DFT results

TlMnFe2Br8 (Cm) was studied in hybrid DFT (HSE06), where its computed least direct gap equals 1.66 eV and its computed band gap with spin-orbit coupling equals 1.64 eV.
Within hybrid DFT (HSE06), CsNpPuO6 (C2/m) is found to have a computed least direct gap of 2.44 eV.
Within r²SCAN+U, Rb2CoF6 (Fm-3m) is found to have a computed least direct gap of 2.39 eV.
Within hybrid DFT (HSE06), Li2VOF4 (Cc) is found to have a computed least direct gap of 3.72 eV.
LiPb2YTe4 (P2/m) was studied in hybrid DFT (HSE06), where its computed least direct gap equals 1.39 eV, its computed band gap with spin-orbit coupling equals 0.70 eV and its computed least direct gap with spin-orbit coupling equals 0.70 eV.
Within hybrid DFT (HSE06), TlAlSe2 (I4/mcm) is found to have a computed least direct gap of 1.02 eV, a computed band gap with spin-orbit coupling of 0.79 eV and a computed least direct gap with spin-orbit coupling of 0.83 eV.
Within hybrid DFT (HSE06), SrCrN2 (Cmce) is found to have a computed least direct gap of 1.31 eV.
LaBi2IO8 (Cmmm) was studied in DFT (r2SCAN), where its computed least direct gap equals 1.74 eV and its computed band gap with spin-orbit coupling equals 1.38 eV.
Within r²SCAN+rVV10, IrSe2F (R3m) is found to have a computed least direct gap of 1.97 eV and a computed band gap with spin-orbit coupling of 1.31 eV.
Within hybrid DFT (HSE06), C26H26F6N8O6Si (P-1) is found to have a computed least direct gap of 3.02 eV and a computed band gap with spin-orbit coupling of 2.90 eV.
Within hybrid DFT (HSE06), Rb2CdPb (Cmcm) is found to have a computed least direct gap of 0.60 eV, a computed band gap with spin-orbit coupling of 0.42 eV and a computed least direct gap with spin-orbit coupling of 0.73 eV.
Within hybrid DFT (HSE06), Rb2UBr2Cl4 (C2/m) is found to have a computed least direct gap of 3.24 eV.
Within DFT (r2SCAN), Cs2KGa3F12 (R-3m) is found to have a computed least direct gap of 6.68 eV.
K3Cd2SbO6 (C2/m) was studied in hybrid DFT (HSE06), where its computed least direct gap equals 3.50 eV, its computed band gap with spin-orbit coupling equals 3.33 eV and its computed least direct gap with spin-orbit coupling equals 3.50 eV.
Within hybrid DFT (HSE06), KNaBeCl4 (P21/m) is found to have a computed least direct gap of 6.86 eV and a computed band gap with spin-orbit coupling of 6.86 eV.
Within hybrid DFT (HSE06), CeErS3 (P21/m) (remark: 4f levels left out) is found to have a computed least direct gap of 1.36 eV. Experiment gives CeErS3 (Pnma) an optical gap of 1.3 eV (roughly, at an unstated temperature, by diffuse reflectance).
Cs4RbH5 (R-3m) was studied in hybrid DFT (HSE06), where its computed least direct gap equals 3.28 eV and its computed band gap with spin-orbit coupling equals 3.28 eV.
Within r²SCAN+rVV10, Cs2RbOCl (Cmcm) is found to have a computed least direct gap of 1.66 eV.
ZnFe2(SO4)4·14H2O (P-1) was studied in hybrid DFT (HSE06), where its computed least direct gap equals 3.76 eV.
Within hybrid DFT (HSE06), BaRh4Se8 (C2/m) is found to have a computed least direct gap of 1.24 eV and a computed band gap with spin-orbit coupling of 0.91 eV.
Within hybrid DFT (HSE06), spinel Lu2FeS4 is found to have a computed least direct gap of 2.49 eV.
Within DFT (r2SCAN), Mg2MnSc3S8 (C2/m) is found to have a computed least direct gap of 0.39 eV.
TcBr4 (Pbca) was studied in hybrid DFT (HSE06), where its computed least direct gap equals 2.24 eV.
Within DFT (r2SCAN), Ti3Sb2(PO4)6 (R3) is found to have a computed least direct gap of 2.78 eV and a computed band gap with spin-orbit coupling of 2.76 eV.